Simulation summary

* Sr₂TiFeO₆ (strontium titanium iron oxide) in P4/mmm: PET-OMat-S (machine-learned potential) single-crystal elastic constant C44 98.92 GPa, Poisson's ratio (Voigt–Reuss–Hill average) 0.241, aggregate compressional wave velocity V_P 7.029 km/s, shear sound speed (polycrystalline) 4.103 km/s, Debye temperature from elastic wave velocities 589.8 K
* SrCd₂S₃ (strontium cadmium sulfide) in Cmmm: AM05 near-Fermi-level density of states (DOS, window half-width ≈ 0.2 eV) 0.132 states/eV per atom
* VSe2, sheet, +1.5% biaxial strain in its plane: DFT-PBEsol (remark: not the ground state) E_vac − E_F 5.08 eV
* Pt-Cu compound PtCu in P4mm: DFT-PBEsol calculated energy band gap 0.00 eV
* NaAgO in Pnma, at 8 GPa: DFT-r2SCAN V/N 12.8 Å^3/atom; vs experimental value: NaAgO (I-4m2) at ambient pressure: volume 17.37 Å³/atom (diffraction)
* CuGaBr₄ (copper gallium bromide), free-standing 2D crystal: optB88-vdW E_vac − E_CBM 5.17 eV
* ZrTa₂TiSi₄ (zirconium tantalum titanium silicide) in Pmmm: PET-OMat-S (machine-learned potential) lowest zone-center optical phonon frequency (negative if imaginary) -56.86 cm-1
* NaBaCeAsO₆ in F4̄3m: DFT-PBEsol lattice constant a 8.131 angstrom, mass density 5.825 g/cm³, avg. NN distance r_NN 2.098 angstrom, shortest Ba–neighbor distance in the first coordination shell 2.880 angstrom, longest Ba–neighbour distance in the first coordination sphere 2.880 angstrom
* Sr₂TiRuO₆ (strontium titanium ruthenium oxide) in I4/m: MACE-MPA-0 (machine-learned potential) lowest zone-center optical phonon frequency (negative if imaginary) 12.23 cm-1
* MgSiN₂ in P3m1, pressure: 12 GPa: PET-OMAD-S (machine-learned potential) V/N 10.2 Å^3/atom
* hcp Co in P6₃/mmc: EAM (force field) V/N 11.1 Å^3/atom; vs experimental value: volume 11.08 Å³/atom (diffraction)
* tetragonal CaO₂: PBE+D3(BJ) V/N 12.2 Å^3/atom
* half-Heusler ScAuSn in F4̄3m, +1.5% [001] uniaxial strain: DFT-PBE (remark: without LO-TO splitting) top zone-centre optical mode 195 cm-1
* Ba2YPaO6 in Fm-3m, at 2.5 GPa: DFT-HSE06 calculated smallest valence-to-conduction band gap at the same k-point 5.590 eV
* BiInSb₂Te₆ in R3m, pressure: 2 GPa: DFT-r2SCAN DOS at E_F 0.021 states/eV per atom
* KMgBO₃ in P6₃/mmc: r2SCAN+rVV10 hole conductivity effective mass (directional harmonic mean) 1.276 mₑ
* W2Co2CS in Pmn21: DFT-PBE longest Co–neighbour distance in the first coordination sphere 2.083 angstrom
* CdHg₂ZnTe₄ (cadmium mercury zinc telluride) in Pmm2: Stillinger-Weber (force field) lowest zone-center optical phonon frequency (negative if imaginary) 41.13 cm-1
* Bi₂Te₂Se, free-standing 2D crystal, biaxially strained in plane by +1.6%: SCAN ionization potential (IP) 5.64 eV
* ScIn2GaO6 in R3, +2% uniaxial strain along [1-100]: SevenNet-l3i5+D3(BJ) (machine-learned potential) V/N 12.0 Å^3/atom
* VFeSb (vanadium iron antimonide) in F4̄3m, lattice parameters set to NbFeSb values: DFT-PBEsol shear modulus (VRH average) 45.75 GPa, VRH Young's modulus 121.5 GPa, single-crystal elastic constant C11 223.5 GPa, single-crystal elastic constant C12 64.72 GPa, single-crystal elastic constant C44 31.08 GPa
* ZrTaW₂Si₈ (zirconium tantalum tungsten silicide) in C222, -2% [100] uniaxial strain: DFT-r2SCAN near-Fermi-level density of states (DOS, window half-width ≈ 0.4 eV) 0.335 states/eV per atom
* 413 MAX phase Ti₄AlN₃: CHGNet 0.3.0 (machine-learned potential) V/N 11.4 Å^3/atom; vs experimental value: volume 11.33 Å³/atom (diffraction)
* BaSr₂Ti₃O₉ (barium strontium titanium oxide) in P3̄m1, under biaxial strain of +2% in the (112̄0) plane, other dimensions fixed: DFT-PBEsol calculated energy band gap 1.70 eV